With LDA, we obtain for the lanthanum cobalt germanide LaCoGe3 (No. 107) a v_L of 5.06 km s⁻¹, a S-wave velocity V_S of 2.86 km s⁻¹ and a θ_D of 364 K.
Calculations on type-IX clathrate Ba6Ge25 with revPBE yield a v_L of 3.32 km s⁻¹, a S-wave velocity V_S of 1.85 km s⁻¹ and a θ_D of 205 K. Measurements on it find a Debye temperature of 310 K (type-IX clathrate, calorimetric, heat capacity).
With revPBE+D3, we obtain for tetradymite-type Sb2Te2Se a v_L of 3.54 km s⁻¹, a S-wave velocity V_S of 2.09 km s⁻¹ and a θ_D of 215 K.
With RPBE, we obtain for corundum-type V2O3 (R-3c) a v_L of 8.01 km s⁻¹, a S-wave velocity V_S of 4.34 km s⁻¹ and a θ_D of 662 K. Measurements on it find a longitudinal speed of sound of 7.517 km/s (α-Al2O3 type (trigonal), single crystal, 273 K, Hill average, ultrasonic pulse), a transverse speed of sound of 4.058 km/s (α-Al2O3 type (trigonal), single crystal, 273 K, Hill average, ultrasonic pulse) and a Debye temperature of 621.3 K (α-Al2O3 type (trigonal), single crystal, 273 K, from elastic constants, from Hill average moduli, ultrasonic pulse).
Calculations on chromium tetraphosphide (No. 15) with revPBE+D3 yield a v_L of 8.55 km s⁻¹, a S-wave velocity V_S of 5.33 km s⁻¹ and a θ_D of 714 K.
Calculations on body-centered cubic vanadium with PBE yield a v_L of 6.06 km s⁻¹, a S-wave velocity V_S of 2.37 km s⁻¹ and a θ_D of 330 K. As measured, it has a longitudinal speed of sound of 6.078 km/s (cubic, 0 K), a transverse speed of sound of 2774 m/s, or 2.774 km/s (293 K) and a Debye temperature of 380 K (bcc, calorimetric).
With vdW-DF-cx, we obtain for orthorhombic tin monosulfide (No. 62) a v_L of 3.69 km s⁻¹, a S-wave velocity V_S of 2.17 km s⁻¹ and a θ_D of 244 K. When it is measured, the longitudinal speed of sound is 3715 m/s, or 3.715 km/s (ultrasonic pulse echo), the transverse speed of sound is 1701 m/s (ultrasonic pulse echo) and the Debye temperature is 270 K (orthorhombic, 80 K).
With PBE, we obtain for periclase (magnesium oxide) a v_L of 9.38 km s⁻¹, a S-wave velocity V_S of 5.81 km s⁻¹ and a θ_D of 892 K. Experiment gives it a longitudinal speed of sound of 9.71 km/s (298 K), a transverse speed of sound of 6.05 km/s (periclase, 298 K, isotropic aggregate (VRH)) and a Debye temperature of 942 K (from elastic constants, from Voigt-Reuss-Hill speeds of measured elastic constants).
Calculations on the barium manganese antimonide BaMn2Sb2 (No. 139) with BEEF-vdW yield a v_L of 3.19 km s⁻¹, a S-wave velocity V_S of 1.77 km s⁻¹ and a θ_D of 191 K. In experiments on BaMn2Sb2 (I4/mmm), the Debye temperature is 202 K (tetragonal ThCr2Si2-type, calorimetric, heat capacity).
Calculations on layered perovskite distrontium ruthenate (No. 139) with SCAN yield a v_L of 6.63 km s⁻¹, a S-wave velocity V_S of 3.68 km s⁻¹ and a θ_D of 507 K. Measurements on Sr2RuO4 (I4/mmm) find a Debye temperature of 465 K (300 K, from elastic constants by resonant ultrasound spectroscopy).
With LAK, we obtain for LaPd2As2 (I4/mmm) a v_L of 4.30 km s⁻¹, a S-wave velocity V_S of 2.20 km s⁻¹ and a θ_D of 267 K. Experimentally, it has a Debye temperature of 261 K (ThCr2Si2 type, collapsed tetragonal, calorimetric).
With optB86b-vdW, we obtain for body-centered cubic tungsten a v_L of 5.21 km s⁻¹, a S-wave velocity V_S of 2.82 km s⁻¹ and a θ_D of 373 K. As measured, W (Im-3m) has a longitudinal speed of sound of 5221 m/s (293 K, annealed), a transverse speed of sound of 2887 m/s, or 2.887 km/s (293 K) and a Debye temperature of 383 K (calorimetric, limit T to 0 K).
Calculations on FeTe2O5Br (No. 14) with r2SCAN yield a v_L of 3.36 km s⁻¹, a S-wave velocity V_S of 1.86 km s⁻¹ and a θ_D of 229 K.
With BEEF-vdW, we obtain for sanmartinite (zinc tungstate) a v_L of 4.68 km s⁻¹, a S-wave velocity V_S of 2.19 km s⁻¹ and a θ_D of 314 K.
With PBE, we obtain for HgCr2Se4 (Fd-3m) a v_L of 3.89 km s⁻¹, a S-wave velocity V_S of 1.94 km s⁻¹ and a θ_D of 227 K. In experiments on HgCr2Se4 (Fd-3m), the Debye temperature is 540 K (spinel, high temperature range).
With BLYP, we obtain for rock-salt hafnium nitride a v_L of 5.71 km s⁻¹, a S-wave velocity V_S of 3.23 km s⁻¹ and a θ_D of 462 K. Experiment gives it a Debye temperature of 421 K (calorimetric).
Calculations on body-centered cubic sodium with revPBE yield a v_L of 3.28 km s⁻¹, a S-wave velocity V_S of 1.63 km s⁻¹ and a θ_D of 148 K. Experiment gives it a longitudinal speed of sound of 3310 m/s, or 3.31 km/s (293 K), a transverse speed of sound of 1.7 km/s (293 K) and a Debye temperature of 157 K (0 K, calorimetric).
With vdW-DF3-opt2, we obtain for germanium-I a v_L of 4.90 km s⁻¹, a S-wave velocity V_S of 3.00 km s⁻¹ and a θ_D of 343 K. Experimentally, Ge (Fd-3m) has a longitudinal speed of sound of 5400 m/s (low frequency), a transverse speed of sound of 3.26 km/s and a Debye temperature of 370 K (diamond structure, approximate value).
Calculations on Rh (Fm-3m) with rVV10 yield a v_L of 6.05 km s⁻¹, a S-wave velocity V_S of 3.47 km s⁻¹ and a θ_D of 469 K. As measured, it has a longitudinal speed of sound of 6 km/s (polycrystal), a transverse speed of sound of 3470 m/s and a Debye temperature of 512 K (compiled low-temperature limit).
With rev-vdW-DF2, we obtain for beta-pyrochlore CsOs2O6 a v_L of 5.77 km s⁻¹, a S-wave velocity V_S of 3.35 km s⁻¹ and a θ_D of 451 K. As measured, it has a Debye temperature of 232 K (β-pyrochlore).
With BLYP, we obtain for spinel CdCr2Se4 (Fd-3m) a v_L of 4.19 km s⁻¹, a S-wave velocity V_S of 2.22 km s⁻¹ and a θ_D of 253 K. When it is measured, the Debye temperature is 237 K (polycrystal, calorimetric, low-temperature heat capacity).
With r2SCAN, we obtain for B20 FeGe (P213) a v_L of 4.89 km s⁻¹, a S-wave velocity V_S of 2.86 km s⁻¹ and a θ_D of 399 K. Experimentally, it has a Debye temperature of 390 K (cubic B20, single crystal, calorimetric, low-temperature specific heat).
With optB88-vdW, we obtain for rhombohedral sulfur a v_L of 3.36 km s⁻¹, a S-wave velocity V_S of 1.97 km s⁻¹ and a θ_D of 221 K. When S (Fddd) is measured, the Debye temperature is 174 K (calorimetric, from T-cubed law below 20 K).
Calculations on barium iridate (No. 221) with MS2 yield a v_L of 5.46 km s⁻¹, a S-wave velocity V_S of 2.88 km s⁻¹ and a θ_D of 408 K. As measured, BaIrO3 (3C) has a Debye temperature of 335 K (calorimetric, low-temperature specific heat).
Calculations on Ba2BiFeS5 (Pnma) with revPBE+D3 yield a v_L of 3.50 km s⁻¹, a S-wave velocity V_S of 2.02 km s⁻¹ and a θ_D of 223 K.
Calculations on rhombohedral antimony with LDA yield a v_L of 3.65 km s⁻¹, a S-wave velocity V_S of 2.18 km s⁻¹ and a θ_D of 222 K. In experiments on it, the longitudinal speed of sound is 3.4 km/s, the transverse speed of sound is 1800 m/s (α-As type) and the Debye temperature is 211 K (rhombohedral).
Calculations on B1 lanthanum nitride with revPBE+D3 yield a v_L of 5.60 km s⁻¹, a S-wave velocity V_S of 3.17 km s⁻¹ and a θ_D of 398 K. Experimentally, it has a Debye temperature of 300 K (B1, calorimetric, computed per mole of metal atoms, not per mole of all atoms, low-temperature specific heat).
Calculations on C16 Zr2Ni (No. 140) with vdW-DF3-opt2 yield a v_L of 4.59 km s⁻¹, a S-wave velocity V_S of 1.72 km s⁻¹ and a θ_D of 218 K. In the lab, it shows a longitudinal speed of sound of 4.3 km/s (tetragonal CuAl2-type, 300 K, ultrasonic sound velocity), a transverse speed of sound of 1.801 km/s (tetragonal CuAl2-type, 300 K, ultrasonic sound velocity) and a Debye temperature of 198 K (single crystal, from elastic constants, pulse-echo-overlap elastic constants at 4.2 K).
Calculations on Cr3Si-type triniobium aluminide with r2SCAN+D3 yield a v_L of 5.47 km s⁻¹, a S-wave velocity V_S of 2.22 km s⁻¹ and a θ_D of 280 K. Measurements on Nb3Al (Pm-3n) find a longitudinal speed of sound of 5.76 km/s (polycrystal, 300 K) and a Debye temperature of 283 K (A15).
With rev-vdW-DF2, we obtain for YAB (YAB) (No. 155) a v_L of 9.03 km s⁻¹, a S-wave velocity V_S of 4.69 km s⁻¹ and a θ_D of 736 K. When YAl3(BO3)4 (R32) is measured, the Debye temperature is 820 K (calorimetric, approximate, from specific heat at 1.5-25 K).
With BLYP, we obtain for body-centered cubic barium a v_L of 2.07 km s⁻¹, a S-wave velocity V_S of 1.17 km s⁻¹ and a θ_D of 90.5 K. Experimentally, it has a longitudinal speed of sound of 2080 m/s (295 K), a transverse speed of sound of 1.28 km/s and a Debye temperature of 110 K (compiled low-temperature limit).
Calculations on the ytterbium iron oxide YbFe2O4 (No. 166) with r2SCAN+rVV10 yield a v_L of 5.80 km s⁻¹, a S-wave velocity V_S of 2.79 km s⁻¹ and a θ_D of 406 K.